formula, space group, system, theory, average volume per atom [Å^3/atom], experimental value
NaLiAs2F12, R-3m, -, GGA-PBE, 15.5, -
Sn2Ge3, R-3m, +0.8% biaxial strain in the (0001) plane, GGA-PBE, 29.1, -
NaHg2NiF7, Imma, -, PBE+U, 15.0, -
rock-salt GeSe, Fm-3m, -, DFT-LDA, 20.9, GeSe (Pnma): volume 22.57 Å³/atom (diffraction)